DFT-LDA run on cubic ZrTaMo2 intermetallic (space group Fm-3m, cubic) finished: formation energy from the elements = -0.07 eV/atom
PET-OMat-S (machine-learned potential) run on cubic Cd4Te3O (space group P-43m, cubic) finished: G_Hill = 11.00 GPa, modulus of elasticity (Hill average) = 30.41 GPa, highest Gamma-point phonon wavenumber of the calculated cell = 307.4 cm-1, ΔH_mix relative to CdTe (F-43m) and CdO (F-43m) = 100.6 meV atom⁻¹, ν_VRH = 0.382, longitudinal wave velocity of the polycrystalline aggregate = 3.155 km s⁻¹
vdW-DF3-opt1 run on orthorhombic Na2PdClBr3 (space group Amm2, orthorhombic) finished: calculated energy gap = 0.59 eV
vdW-DF-C09 run on monoclinic calcium magnesium selenide CaMg5Se6 (space group C2/m, monoclinic), at 2 GPa finished: cell volume per atom = 20.8 Å^3/atom
PET-OMAD-S (machine-learned potential) run on Zr2Sb (space group P4/nmm) finished: highest Gamma-point phonon wavenumber of the calculated cell = 259.2 cm-1
MN15-L run on FeAuNi (space group I4mm) finished: net spin moment = 1.29 μ_B/atom
HSE run on hexagonal aluminium diboride (space group P6/mmm, hexagonal) finished: calculated energy gap = 0.00 eV
vdW-DF2 run on cubic strontium indium niobium oxide Sr2InNbO6 (space group Fm-3m, cubic) finished: cell volume per atom = 14.6 Å^3/atom [measured: Sr2InNbO6 (P21/c): volume = 13.36 Å³/atom (diffraction)]